First-principles data

DFT (PBEsol) predicts that β-Be3N2 has a lowest optical phonon at the zone centre (negative if imaginary) of 239.8 cm⁻¹ and a lattice thermal conductivity along the c axis at 300 K of 20.57 W/(m K).
DFT (PBEsol) gives O1 P1 Sc1 Se2 Te1 [P1, No. 1] (on the lattice of AlPOTeSe2) (remark: doubtful) a static dielectric constant of 13.8.
DFT (LDA) predicts that As2 Cs1 Ta1 [I-42d, No. 122] has a formation energy of -0.16 eV per atom.
hybrid DFT (HSE06) predicts that Ga1 Mn1 O3 [P63/mmc, No. 194] (on the lattice of NiGaO3) (remark: doubtful: the run may have ended in a false, metastable or unconverged electronic or spin state) has a lowest optical phonon at the zone centre (negative if imaginary) of -1991 cm⁻¹.
DFT (PBEsol) predicts that ordered Rb0.5K0.5BrF [Cmcm, No. 63] has a bulk modulus of 22 GPa.
DFT (LDA) predicts that Ag2ZnGeS4 [Pc] has a calculated band gap of 0.96 eV. As measured, Ag2ZnGeS4 (phase not stated) has a band gap of 2.5 eV (powder).
DFT (r2SCAN) gives Al4 As3 B1 Sb2 [R3m, No. 160] (at 2 GPa) (remark: without LO-TO splitting) a highest zone-center phonon of 630 cm⁻¹.
DFT (PBEsol) gives Mg2Cd2Zn2TeSe5 [Pm] an electron effective mass of 0.10 electron masses.
hybrid DFT (HSE06) predicts that Cu2 O4 Si1 Zn1 [C2/m, No. 12] has a calculated smallest direct gap of 3.077 eV, a hole mass (harmonic mean over directions) of 1.815 m_e, a shear modulus (Hill average) of 61.81 GPa, a Young's modulus (Hill average) of 164.6 GPa, a Poisson's ratio (Hill average) of 0.332 and a longitudinal speed of sound in a polycrystal of 6.584 km/s.
hybrid DFT (HSE06) predicts that Ca1 Cu2 O3 [Cmmm, No. 65] has an elastic Debye temperature of 458.5 K.
DFT (PBEsol) gives Ce2 H4 Te1 [R-3m, No. 166] a magnetic moment of 0.29 μB per atom.
hybrid DFT (HSE06) predicts that Al4 As3 Ga1 N2 [I-4m2, No. 119] (on the lattice of GaAl4N2P3) (remark: without LO-TO splitting) has a highest zone-center phonon of 609 cm⁻¹.
SevenNet-l3i5+D3(BJ) (machine-learned potential) gives FeCuC5N6O [I4mm] (+2.4% biaxial strain in the (001) plane) (remark: doubtful: it relaxed to a cell whose proportions differ from the given one's by over 8%; without LO-TO splitting) a highest zone-center phonon of 2246 cm⁻¹.
DFT (LDA) predicts that Cu2 Ni1 [I4/mmm, No. 139] (on the lattice of PdCu2) has a calculated band gap of 0.00 eV.
DFT (PBEsol) predicts that Al3 Co1 Ni2 [P4/mmm, No. 123] (remark: without LO-TO splitting) has a highest zone-center phonon of 373 cm⁻¹.
DFT (PBEsol) predicts that Ti3Mo [Amm2] has a lowest optical phonon at the zone centre (negative if imaginary) of 84.62 cm⁻¹.
revPBE0 gives MnRe3Ga4Si4 [I4mm] (+1.5% uniaxial strain along [110]) a calculated smallest direct gap of 1.797 eV.
DFT (PBEsol) predicts that Cd1 Hg1 S6 Zn4 [P3m1, No. 156] has a lowest optical phonon at the zone centre (negative if imaginary) of 24.34 cm⁻¹.
HISS gives zinc-blende ZnS [F-43m] (+6.75% shear strain between [110] and [001]) a calculated smallest direct gap of 3.670 eV, an energy relative to the unstrained cell of 14.58 meV/atom and a shear stress of 3.538 GPa. In experiments on unstrained ZnS (β, F-43m), the band gap is 3.6 eV (0 K).
hybrid DFT (HSE06) gives Al6 As1 N1 P4 [P3m1, No. 156] a formation energy of -0.64 eV per atom.
WC predicts that Mg1 O5 Sr4 [I4/mmm, No. 139] has a calculated band gap of 3.08 eV.
SevenNet-0 (machine-learned potential) gives Cu2 Hg1 Pb1 S4 [I-42m, No. 121] (at 1 GPa) a lowest optical phonon at the zone centre (negative if imaginary) of 35.92 cm⁻¹.
rVV10 gives C16 Zr2Ni [I4/mcm, No. 140] a formation energy of -0.34 eV per atom. Measurements on it find a formation enthalpy of -112 kJ/mol (powder, calorimetry).
DFT (r2SCAN) predicts that C7 Si4 Ti3 [R3m, No. 160] (+2% biaxial strain in the (10-10) plane, other dimensions held) (remark: without LO-TO splitting) has a highest zone-center phonon of 826 cm⁻¹.